First-principles data

According to DFT-r2SCAN, Zr4Ni8AlGaSb2 (C2/m) has a volume per atom of 15 Å³ per atom. At the DFT-PBEsol level, Ca3Pd4Sn2 (C2/m) shows a volume per atom of 22 Å³ per atom. At the rVV10 level, InAlS3 (C2/m) shows a volume per atom of 24 Å³ per atom. According to DFT-PBEsol, triclinic Cd$_3$HgMg$_2$O$_6$ (P1) has a volume per atom of 15 Å³ per atom. According to MACE-MPA-0 (machine-learned potential), rhombohedral MgPb$_2$Sn$_2$S$_5$ (R3m) has a volume per atom of 24 Å³ per atom. At the DFT-r2SCAN level, Mg3ZnAl (C2/m) shows a volume per atom of 20 Å³ per atom. According to PET-OMat-S (machine-learned potential), monoclinic CrFe$_2$Pd$_8$ (C2/m) (remark: not the ground state) has a volume per atom of 15 Å³ per atom. At the DFT-r2SCAN level, MnFeCo4Ni4 (Pmm2) (remark: doubtful) shows a volume per atom of 11 Å³ per atom. According to DFT-r2SCAN, orthorhombic Ta$_2$W (Cmcm) has a volume per atom of 17 Å³ per atom. At the rVV10 level, rhombohedral CuAg$_2$Sn$_3$Sb$_3$ (R3) (remark: doubtful: it relaxed to a cell whose proportions differ from the given one's by over 8%) shows a volume per atom of 26 Å³ per atom. At the SCAN+rVV10 level, monoclinic NbWV$_2$S$_5$Te$_3$ (Pm) shows a volume per atom of 22 Å³ per atom. According to DFT-PBEsol, Fe$_2$AlB$_2$ MAB phase has a volume per atom of 9 Å³ per atom. Measurements on Fe2AlB2 (Cmmm) find a volume of 9.28 Å³/atom (diffraction). According to DFT-PBEsol, monoclinic ordered AlTa$_{0.5}$Nb$_{0.5}$O$_4$ (Cm) has a volume per atom of 12 Å³ per atom. At the PET-OMat-S (machine-learned potential) level, Sr3Pd2Cd2 (Immm) shows a volume per atom of 30 Å³ per atom. At the DFT-PBEsol level, orthorhombic Ba$_2$SrAg (Pnma) shows a volume per atom of 44 Å³ per atom. At the DFT-PBEsol level, URh2Ge2 (P4/nmm, No. 129) (remark: not the ground state) shows a volume per atom of 17 Å³ per atom. According to DFT-r2SCAN, tetragonal Cu$_8$P (I4/mmm) has a volume per atom of 12 Å³ per atom. According to WC, tetragonal AuAsO$_4$ (I$\bar{4}$) has a volume per atom of 14 Å³ per atom. According to PET-OMAD-S (machine-learned potential), monoclinic RbCdBiBr$_2$Cl$_4$ (C2) has a volume per atom of 34 Å³ per atom. According to MEAM (force field), orthorhombic CoPt$_5$ (Cmmm) has a volume per atom of 15 Å³ per atom. At the PET-OMat-S (machine-learned potential) level, orthorhombic Pt$_4$NiAl$_2$Co$_3$ (Amm2) shows a volume per atom of 13 Å³ per atom. At the DFT-r2SCAN level, rhombohedral ordered Mg$_{0.25}$Hg$_{0.25}$Zn$_{0.5}$S (R3m) shows a volume per atom of 22 Å³ per atom. According to DFT (LDA), orthorhombic Ag$_5$Al (Cmmm) has a volume per atom of 16 Å³ per atom. At the PET-MAD-S 1.6 (machine-learned potential) level, monoclinic SnSe$_3$ (P2$_1$/m) shows a volume per atom of 28 Å³ per atom. At the DFT-r2SCAN level, SrSbS2I (P21/m) shows a volume per atom of 34 Å³ per atom. At the r2SCAN+rVV10 level, cubic LaCrCl$_6$ (Fm$\bar{3}$m) shows a volume per atom of 33 Å³ per atom. At the SevenNet-l3i5 (machine-learned potential) level, monoclinic GaSnBi (Cm) (remark: doubtful: it relaxed to a cell whose proportions differ from the given one's by over 8%) shows a volume per atom of 27 Å³ per atom. At the DFT-HSE06 level, rhombohedral Zn$_3$Al$_3$Ga$_2$ (R$\bar{3}$m) (remark: doubtful: it relaxed to a cell whose proportions differ from the given one's by over 8%) shows a volume per atom of 16 Å³ per atom. According to DFT-r2SCAN, orthorhombic Ca$_2$SiSe$_4$ (Cmmm) has a volume per atom of 27 Å³ per atom. At the SevenNet-l3i5+D3(BJ) (machine-learned potential) level, monoclinic ordered Sr$_{0.5}$Ca$_{0.5}$Mg$_2$O$_3$ (C2) shows a volume per atom of 11 Å³ per atom. According to DFT-r2SCAN, tetragonal TiVAs (P4/nmm) has a volume per atom of 15 Å³ per atom. According to PET-MAD-S 1.6 (machine-learned potential), Y6GaAs2 (P-62m) has a volume per atom of 25 Å³ per atom.